Calculated properties

compound	space group	system	theory	remark	result	observed
CdPb3SSe3	Imm2	Imm2 order with 50% unlike pairs	LDA	doubtful: it includes the strain energy of another functional's geometry	formation energy from the elements -0.47 eV/atom	-
triclinic C3S8	No. 2	-	LDA	-	mean atomic volume 18.3 Å³ per atom	volume = 20.98 Å³/atom (diffraction)
orthorhombic ZnCa	No. 63	applied [100]–[010] shear of +1.2%	LDA	-	DOS within ~0.2 eV of EF 0.828 states/eV per atom; strain energy per atom 0.203 meV atom⁻¹; shearing stress (τ) 0.219 GPa	-
rhombohedral InAgSeS	No. 160	-	HSE06	-	calculated direct gap Eg,dir 0.656 eV	-
Heusler GaCo2V	-	-	LDA	-	DOS within ~0.2 eV of EF 0.913 states/eV per atom; ⟨vF⟩ 1.860 10⁵ m/s; spin polarization P close to the Fermi level 21.95 %; maximum local spin moment 0.693 Bohr magnetons	-
hexagonal PtLa	No. 194	-	HSE06	-	B0 86 GPa	-
tetragonal ZnFe2Si	No. 123	-	LDA	-	net magnetization 0.32 μB per atom	-
tetragonal Pd18V2MgLi3	No. 107	-	r²SCAN+rVV10	doubtful: it includes the strain energy of another functional's geometry	formation energy from the elements -0.28 eV/atom	-
monoclinic MoWNbSe6	No. 8	-	mBEEF	doubtful: it includes the strain energy of another functional's geometry	formation energy from the elements -0.61 eV/atom	-
orthorhombic Ni5Pt2Mn	No. 65	-	PBEsol	-	volumetric mass density 12.88 g/cm^3; average distance from each atom to its closest neighbor 2.546 angstrom; lattice parameter along the a axis 5.130 angstrom; cell length b 7.245 angstrom; unit-cell edge length c 5.125 angstrom; avg. NN distance at the Pt site (12 neighbors) 2.563 angstrom	-
cubic Co4IrTa	No. 216	biaxial ε∥ = -0.75%, (001) plane	LDA	-	net magnetization 0.54 μB per atom	-
hexagonal PdBaO3	No. 194	-	PBEsol	-	direction-averaged hole mass mh (harmonic mean) 2.911 m₀	-
rhombohedral CdHg4Se2Te3	No. 160	-	Stillinger-Weber (force field)	-	lowest zone-centre optic mode frequency (negative when imaginary) 23.89 cm-1	-
CaAuSb	P63mc	+2.4% biaxial strain in the (10-10) plane, other dimensions held	r2SCAN	-	strain energy per atom 9.675 meV atom⁻¹; mean in-plane stress σ∥ (positive = tensile) 2.468 GPa	-
monoclinic Zn2Pb4Se3Te3	No. 12	pressurized to 1.5 GPa	r2SCAN	-	first-shell Pb bond distance (max.) 3.413 angstrom; volume strain εV -5.195 %	-
triclinic MnTe5F	No. 2	-	HSE06	-	calculated band gap Eg 0.00 eV	-
monoclinic Ti3TaP4	No. 5	pressurized to 4 GPa	r2SCAN	-	mean atomic volume 15.2 Å³ per atom	-
trigonal Zn5SnTe6	No. 156	-	LDA	-	average electron effective mass 0.69 m₀	-
tetragonal Co8Fe	No. 139	-1% [110] uniaxial strain	SevenNet-l3i5 (machine-learned potential)	-	strain energy per atom 0.326 meV atom⁻¹; σ (uniaxial, tension positive) -0.932 GPa	-
FeMoF6	R-3	on the lattice of CuMoF6	AM05+U	-	DOS within ~0.2 eV of EF 1.696 states/eV per atom; spin polarization P close to the Fermi level 2.19 %; maximum local spin moment 4.132 Bohr magnetons	-
tetragonal Pd8Pt	No. 139	-	PBEsol	-	mean atomic volume 14.6 Å³ per atom	-
tetragonal Ni2PtCoW2	No. 99	-	PET-OMat-S (machine-learned potential)	-	lowest zone-centre optic mode frequency (negative when imaginary) 77.02 cm-1	-
tetragonal InPd6V	No. 123	-	r2SCAN	-	lattice parameter along the a axis 3.926 angstrom; unit-cell edge length c 7.906 angstrom; volumetric mass density 10.96 g/cm^3; average distance from each atom to its closest neighbor 2.734 angstrom	-
orthorhombic P (phosphorus)	No. 53	-	rev-vdW-DF2	-	lattice parameter along the a axis 3.354 angstrom; cell length b 5.392 angstrom; unit-cell edge length c 4.125 angstrom; volumetric mass density 2.757 g/cm^3; average distance from each atom to its closest neighbor 2.244 angstrom	P (white (cubic), I-43m): density = 1.82 g/cm³